DFT results

| Compound | Symmetry | Case | Theory | Remark | Result | expt. |
|---|---|---|---|---|---|---|
| Ti3Te4 (titanium telluride) | R-3 | (0001) biaxial strain, ε = -1% | PBEsol+DMFT | - | computed electronic band gap 0.00 eV | - |
| Ag2ZnSiS4 | I-4 | -1.5% biaxial strain in the (001) plane | HSE06 | - | computed Eg^dir 3.014 eV; E_strain 2.695 meV/atom; mean biaxial stress (tension positive) -1.037 GPa | unstrained Ag2ZnSiS4 (Pc): optical gap = 3.28 eV (at an unstated temperature, by diffuse reflectance spectroscopy) |
| intermetallic V8Ta | I4/mmm | (001) biaxial strain, ε = +1.5% | r²SCAN | - | atomic volume 14.1 Å³ per atom | - |
| SnSi7 (tin silicide) | P-4m2 | constrained to the GeSi7 lattice | r²SCAN | - | average distance from each atom to its closest neighbor 2.345 Å; mean distance between the tin site and the 4 closest atoms 2.493 Å | - |
| Hg2SiS4 | I-42m | - | PBEsol+D3(BJ) | - | atomic volume 22.9 Å³ per atom | - |
| intermetallic Y2Ru3Au | R-3m | - | LDA | doubtful: it includes the strain energy of another functional's geometry | ΔHf -0.34 eV atom⁻¹ | - |
| YSb2 (yttrium antimonide) | P4/nmm | - | PBEsol | - | DOS near EF (about ±0.4 eV) 0.562 states/eV per atom; Hill shear modulus 17.50 GPa; Hill Young's modulus EH 48.38 GPa; C11 102.8 GPa; C12 68.21 GPa; C13 40.50 GPa | - |
| intermetallic Nb2CrFe3 | P63/mmc | under uniaxial strain of +1.2% in the [0001] direction | r²SCAN | doubtful | total magnetic moment per atom 0.95 μB/atom | - |